Simulation summary

| crystal | space group | case | method | remark | result | measured |
|---|---|---|---|---|---|---|
| monoclinic ordered Mg0.5Hg0.5Se | P21/m, No. 11 | point defect V_Mg[0], 32 atoms/cell | HSE06 | - | theoretical widest DOS gap near the Fermi level E_F 1.073 eV; theoretical E_LUMO − E_HOMO 0.000 eV | - |
| tetragonal HfPd6Sc | P4/mmm, No. 123 | point defect Co_Pd (next to 8 Pd and 4 Sc), site fraction 1/24 | HSE06 | doubtful: it includes the strain energy of another functional's geometry | energy of substitution 1.0 eV | - |
| cubic AuBiSr2(110) slab | Fm-3m, No. 225 | 5.6 Å thick | HSE06 | - | ionization potential (IP) 3.2 eV | - |
| AlB2-type titanium diboride | P6/mmm, No. 191 | - | PBEsol+DMFT | - | largest local d moment surviving at long times in the paramagnet 0.014 Bohr magnetons; largest equal-time local magnetic moment of any d shell 1.551 Bohr magnetons | - |
| tetragonal Co4FeNi4(001) slab | I4/mmm, No. 139 | 5.2 Å thick | r2SCAN | - | surface formation energy 2.5 J m⁻² | - |
| Mg2Zn3S4Se | I-4m2 | (100) surface, 5.8 Å film | PBEsol | - | theoretical energy gap 2.2 eV | - |
| rock-salt ZrN | Fm-3m | Li substituting for Zr, 12.5% Li | MS2 | - | DOS within ~0.4 eV of E_F 0.253 states/eV per atom | - |
| Nb5Ru6Pd | Immm | - | PBEsol | - | volume 15 Å³/atom | - |
| rhombohedral AuBi6Pd | R-3, No. 148 | point defect Au_Pd[0], 32 atoms/cell | PBEsol | - | DOS within ~0.4 eV of E_F 0.485 states/eV per atom | - |
| tetragonal ordered IrIn0.2Ga0.8 | P4/mmm, No. 123 | - | PBEsol | without LO-TO splitting | top zone-centre optical mode 260 1/cm | - |
| orthorhombic ordered Ge0.75Si0.25 | Pmm2, No. 25 | point defect In_Ge (next to 4 Ge), site fraction 1/24 | PBEsol | - | energy of substitution 0.7 eV | - |
| tetragonal Co5Nb4Sb5 | I-4, No. 82 | point defect V_Co[0] (7-fold site), 28 atoms/cell | HSE06 | - | theoretical widest DOS gap near the Fermi level E_F 0.863 eV; theoretical E_LUMO − E_HOMO 0.000 eV | - |
| hexagonal FeLa | P63/mmc, No. 194 | point defect V_La[0], 32-atom supercell, Fe-rich conditions | SevenNet-l3i5 (machine-learned potential) | doubtful: it relaxed to a cell whose proportions differ from the given one's by over 8% | defect formation enthalpy ΔH_f 1.8 eV | - |
| rhombohedral NaRhSe2 | R-3m, No. 166 | - | SCAN | - | theoretical lowest direct band-gap energy E_dir 1.152 eV | - |
| SrMgIn2Al | I-4m2 | neutral Sr-on-In antisite, 25-atom cell | HSE06 | - | DOS within ~0.4 eV of E_F 0.283 states/eV per atom | - |
| orthorhombic CuMg5Rh6(001) slab | Immm, No. 71 | 6.5 Å thick | HSE12 | - | DOS within ~0.2 eV of E_F 0.537 states/eV per atom | - |
| Cs4HCl2Br | P2/m | - | sX-LDA | - | theoretical widest DOS gap near the Fermi level E_F 3.475 eV; theoretical E_LUMO − E_HOMO 3.475 eV | - |
| orthorhombic calcium metaplumbate(100) slab | - | 11.8 Å thick | HSE06 | - | theoretical lowest direct band-gap energy E_dir 1.724 eV | - |
| tetragonal CoHfInTi | P4mm, No. 99 | - | HSE06 | doubtful | total magnetic moment per atom 0.4 μB/atom | - |
| trigonal I6VZr | P-31m, No. 162 | point defect Te_I, site fraction 1/18 | optB86b-vdW | not the ground state | total magnetic moment per cell 8 Bohr magnetons; maximum atom-resolved spin moment 2.414 Bohr magnetons | - |
| tetragonal ordered Mg0.5Zn0.5S | I-42d, No. 122 | - | PBEsol+D3(BJ) | - | theoretical energy gap 2.6 eV | - |
| AgO | P42/mmc | - | r2SCAN | - | volume 15 Å³/atom | AgO (C2/c): volume = 13.33 Å³/atom (diffraction) |
| hexagonal Rh3V(0001) slab | P63/mmc, No. 194 | 8.5 Å thick | PBEsol | - | E_vac − E_F 5.2 eV | - |
| monoclinic B2Ba2ClO6Y | P21/m, No. 11 | point defect V_Ba[0] (15-fold site), relative to the pure elements, supercell of 48 atoms | MACE-MPA-0+D3(BJ) (machine-learned potential) | - | defect formation enthalpy ΔH_f 7.7 eV | - |
| cubic CoU(110) slab | I213, No. 199 | 4.4 Å thick | PBEsol | - | surface formation energy 2.2 J m⁻² | - |
| monoclinic AuBa2S3 | C2/m, No. 12 | - | r2SCAN | - | DOS within ~0.4 eV of E_F 0.089 states/eV per atom | - |
| triclinic ordered Hf0.625Ti0.375C | P1, No. 1 | point defect V_Ti[0] (site 1 of 3), 48 atoms/cell | r2SCAN+SOC | - | DOS within ~0.4 eV of E_F 0.220 states/eV per atom | - |
| Pb2CdS3 | Imm2 | (100) surface, 6.3 Å film | r2SCAN | - | surface formation energy 0.6 J m⁻² | - |
| Hf3TaSe8 | P2/m | sheet, 2 layers | rVV10 | - | DOS within ~0.2 eV of E_F 0.316 states/eV per atom | - |
| tetragonal AuCu2GeTe4 | I-42m, No. 121 | point defect V_Cu[0], 32 atoms/cell | HSE06 | - | DOS within ~0.4 eV of E_F 0.447 states/eV per atom | - |
| trigonal C3Si5(11-20) slab | P3m1, No. 156 | 7.9 Å thick | MS-PBEl | - | E_vac − E_F 4.8 eV | - |
| InGa2P3 | Pmn21 | neutral Ga-on-P antisite (next to 4 Ga), 24-atom cell, from the pure elements | LDA | doubtful: it includes the strain energy of another functional's geometry | defect formation enthalpy ΔH_f 2.1 eV | - |